beta-V₂O₅, uniaxial strain ε = +3% along [010]; r2SCAN+D3(BJ); calculated electronic band gap 1.63 eV [measured: unstrained V2O5 (orthorhombic layered (Pmmn)): optical gap = 2.38 eV (optical reflectance)]
ScAuAl [P-62c, No. 190], +1.6% (10-10) biaxial strain; AM05; calculated electronic band gap 0.00 eV
ordered Cs₁.₅Na₁.₅Bi [P3m1, No. 156]; LDA; calculated electronic band gap 0.00 eV
Rb₂CdPbTe₄ [P4₂/mcm, No. 132]; PBEsol+D3(BJ); calculated electronic band gap 0.00 eV
Cu₂CdSiTe₄ [Ama2, No. 40]; LDA; calculated electronic band gap 0.17 eV
Ni₂AgCu₅ [C2/m, No. 12]; HSE06; calculated electronic band gap 0.00 eV
FeAu₂In [Pmmm, No. 47], uniaxial strain ε = +1.5% along [100]; HSE03 (remark: doubtful: it relaxed to a cell whose proportions differ from the given one's by over 8%); calculated electronic band gap 0.00 eV
Pd₃CoPtNi₅ [Pm, No. 6], +1.5% (001) biaxial strain; PBEsol; calculated electronic band gap 0.00 eV
Fe₇Ni [Pmmm, No. 47]; HSE06; calculated electronic band gap 0.00 eV
K₂SrZn₂Se₃S [P1, No. 1]; HSE06; calculated electronic band gap 2.58 eV
CaPS₃ [R-3, No. 148], uniaxial strain ε = +3% along [1-100]; HSE06+D3; calculated electronic band gap 3.82 eV
Sr₂Zn₃Ga₄Pb [P-4m2, No. 115], +1.6% strain along the [110] axis, no transverse cell relaxation; PBEsol; calculated electronic band gap 0.00 eV